DFT results

Hg2Cd3Se4Te [Imm2] by PBEsol → formation energy from the elements -0.4 eV per atom
tetragonal TaIrCo6 [P4/mmm, No. 123] by PBEsol → a-axis length 3.563 Å, c lattice constant 7.182 Å, ρ 13.23 g/cm3, mean nearest-neighbour (NN) spacing 2.502 Å
tetragonal CoNi3Ge2 [P4mm, No. 99], +2.4% biaxial strain in (001), no Poisson relaxation by PBEsol → R at 589 nm 58.19 %, n(589 nm) 3.067, extinction coefficient κ (λ = 589 nm) 3.578, n(193 nm) 1.387, extinction coefficient κ (λ = 193 nm) 1.959
tetragonal K4Zn4As2BiSb [I4mm, No. 107] by PET-MAD-S 1.6 (machine-learned potential) → mean atomic volume 27 Å3/atom
orthorhombic SrCa3Ir2Ag2N2 [Pmna, No. 53] by PBEsol → average DOS within approximately ±0.4 eV of the Fermi level 0.380 states/eV per atom, modulus of rigidity (Hill average) 44.81 GPa, Hill-averaged Young's modulus 114.3 GPa, ω_max(Γ) of the simulation cell 920.7 cm^-1, relative energy E_rel (reference: Fmmm ordering) -4.261 meV atom⁻¹, Poisson's ratio νH in the Hill approximation 0.276
tetragonal Ti3Cr2C2N3 [I4mm, No. 107], pressure: 8 GPa by r2SCAN → average DOS within approximately ±0.2 eV of the Fermi level 0.250 states/eV per atom, spin polarization around the Fermi energy 13.79 %, maximum local spin moment 2.740 μ_B
rhombohedral LaAlO3 [R-3c], +4.5% shear strain between [0001] and [11-20] by HSE06+BSE → R at 589 nm 13.43 %, n(589 nm) 2.157 [expt.: unstrained LaAlO3 (R-3c): refractive index 2 (at 1240 nm, spectroscopic ellipsometry)]
tetragonal CrMn2AuN [P4/mmm, No. 123] by PET-OMat-S (machine-learned potential) → formation energy from the elements -0.3 eV per atom
trigonal Mg2SiO4 [P-3m1, No. 164] by LAK → calculated minimum direct band gap 5.792 eV [expt.: Mg2SiO4 (forsterite, Pnma): band gap 8.7 eV (300 K, normal-incidence specular reflectance)]
tetragonal Tl2SeCl4Br2 [I4/mmm, No. 139], +3% equibiaxial strain in (001) by WC → calculated minimum direct band gap 2.495 eV
hcp Ni [P63/mmc, No. 194], -1.5% uniaxial deformation along [0001] by PBEsol → average strain perpendicular to the loading direction 0.444 %
Al4Si2SeS [Aem2] by PET-OMAD-S (machine-learned potential) → B0 62 GPa